Calculated properties

Compound & Symmetry & Case & measured & Theory & Remark & Result \\
\hline
MoNb & #166 & - & - & r2SCAN & - & formation energy per atom 0.27 eV/atom \\
Ni2Pt & #11 & in the ferromagnetic phase & - & r2SCAN & - & magnetization M 0.66 μB/atom \\
WNbSi4 & #11 & (001)-plane biaxial strain: +2.4% & - & MACE-MPA-0 (machine-learned potential) & - & strain energy Es 24.94 meV/atom; mean biaxial stress (tension positive) 11.17 GPa \\
ordered Cd0.5Zn0.5Te & #160 & ε = +2% along [11-20], all other strain components zero & - & GLLB-SC & - & direction-averaged hole mass mh (harmonic mean) 0.192 mₑ \\
Hf2SiN4 & #227 & (111)-plane biaxial strain: +1% & - & r2SCAN & - & cell volume per atom 11.6 Å3/atom \\
InS & R3m & - & InS (orthorhombic, Pnnm): band gap = 2.11 eV (single crystal, 10 K, optical absorption) & PBE & - & computed band gap 0.74 eV \\
NbBiSr2O6 & #123 & - & - & PBE & - & formation energy per atom -2.28 eV/atom \\
δ-tungsten monocarbide & - & - & - & rev-vdW-DF2 & without LO-TO splitting & highest-frequency Γ mode without LO–TO splitting 613 cm⁻¹ \\
ordered Sn1.5Ge1.5N4 & #166 & - & - & PBEsol & - & cell volume per atom 11.6 Å3/atom \\
Ge5Si3 & Cm & -1% uniaxial strain along [010] & - & GFN1-xTB (tight binding) & - & strain energy Es 0.831 meV/atom; stress along the uniaxial loading direction (positive for tension) -1.089 GPa \\
InTaScC & #186 & (0001)-plane biaxial strain: -0.8% & - & PBEsol & - & DOS within ~0.2 eV of EF 0.288 states/eV per atom; strain energy Es 2.408 meV/atom; mean biaxial stress (tension positive) -2.724 GPa \\
ordered Mg0.75Zn0.25Se & #215 & - & - & PBEsol & - & wavenumber of the lowest-lying optical phonon at the Brillouin zone centre (negative if imaginary) 71.52 cm⁻¹; mean high-frequency relative permittivity 5.329; orientationally averaged refractive index in the long-wavelength limit 2.308; signed birefringence (nε − nω) 0.000 \\